First-principles data

With r2SCAN+U, we obtain for CrBO3 [Pnma] a formation energy of -2.5 eV/atom.
Experiment gives ZrO2 (P21/c) a formation enthalpy of -1097 kJ/mol (298 K, NIST-JANAF thermochemical tables). Calculations on zirconia [P2_1/m, No. 11] with r2SCAN meta-GGA yield a formation energy of -3.7 eV/atom.
With HSE06+D3, we obtain for Tl2TiO5 [Pnma, No. 62] a formation energy of -1.6 eV/atom.
Calculations on Ba16CuV7F48 [P-1, No. 2] with r2SCAN+U yield a formation energy of -3.7 eV/atom.
With r2SCAN meta-GGA, we obtain for Ti3SiC2 [P63/mmc] a formation energy of -0.9 eV/atom.
Calculations on Co3Ge [P6_3/mmc, No. 194] with r2SCAN meta-GGA yield a formation energy of 0.1 eV/atom.
With r2SCAN+rVV10, we obtain for KInSb2 [P42/mnm] a formation energy of -0.4 eV/atom.
With r2SCAN meta-GGA, we obtain for MnCoNiGa [P4/nmm] a formation energy of -0.4 eV/atom.
Calculations on kesterite-type Cu2ZnGeTe4 with r2SCAN+rVV10 yield a formation energy of -0.2 eV/atom.
Calculations on Na23Sb7S31 [C2, No. 5] with r2SCAN meta-GGA yield a formation energy of -0.9 eV/atom.
Calculations on InHf2AsTe2 [P-3m1, No. 164] with r2SCAN+rVV10 yield a formation energy of -0.8 eV/atom.
With r2SCAN meta-GGA, we obtain for ordered Hg0.5Cd0.5In3Ge3SbO14 [C2/m, No. 12] a formation energy of -1.7 eV/atom.
Calculations on Co2TaSbO6 [R3, No. 146] with r2SCAN+U+rVV10 yield a formation energy of -1.9 eV/atom.
With r2SCAN meta-GGA, we obtain for antiperovskite La3SnC a formation energy of -0.6 eV/atom.
Calculations on Na3Ba4O2 [P4_2/mnm, No. 136] with r2SCAN meta-GGA yield a formation energy of -1.1 eV/atom.
With HSE06 hybrid DFT, we obtain for AgCuZnSiTe4 [I-4] a formation energy of -0.3 eV/atom.
With r2SCAN+rVV10, we obtain for Bi2In2Se5 [P-3m1, No. 164] a formation energy of -0.5 eV/atom.
With r2SCAN+rVV10, we obtain for ordered InAs0.125P0.875 [Pm, No. 6] a formation energy of -0.3 eV/atom.
With HSE06 hybrid DFT, we obtain for SrLa7Ti8Sb8O48 [P1, No. 1] a formation energy of -2.6 eV/atom.
With r2SCAN meta-GGA, we obtain for K15In7Ir8O30 [P-1, No. 2] a formation energy of -1.4 eV/atom.
With DFT-LDA, we obtain for La2TbAu2As4 [C2/m, No. 12] a formation energy of -1.0 eV/atom.
With HSE06 hybrid DFT, we obtain for BiNiO(AsO4) [P-1, No. 2] a formation energy of -1.4 eV/atom.
With r2SCAN+U, we obtain for MgNi4O5 [P6_3/mmc, No. 194] a formation energy of -1.6 eV/atom.
With r2SCAN meta-GGA, we obtain for LiGaSe2 [Pna21] a formation energy of -1.1 eV/atom.
Calculations on SbSe2 [C2/m] with r2SCAN+rVV10 yield a formation energy of -0.2 eV/atom.
Calculations on HgGeSe [P2_1/m, No. 11] with r2SCAN+rVV10 yield a formation energy of -0.1 eV/atom.
Calculations on TbYSb2 [P4/mmm, No. 123] with r2SCAN+rVV10 yield a formation energy of -1.4 eV/atom.
Calculations on Hf12Co15Al32 [P4/mmm, No. 123] with r2SCAN meta-GGA yield a formation energy of -0.5 eV/atom.
With DFT-LDA, we obtain for Nb2N3 [Pnma, No. 62] a formation energy of -1.3 eV/atom.
With r2SCAN meta-GGA, we obtain for Ag7Hg(AsO4)(SO4)Te2 [P2_1, No. 4] a formation energy of -0.7 eV/atom.
Measurements on ZrCl4 (P2/c) find a formation enthalpy of -980.5 kJ/mol (single crystal, 298 K). Calculations on zirconium tetrachloride [P2_12_12, No. 18] with r2SCAN+rVV10 yield a formation energy of -2.1 eV/atom.
Calculations on Rh3RuO6 [R3, No. 146] with r2SCAN meta-GGA yield a formation energy of -0.9 eV/atom.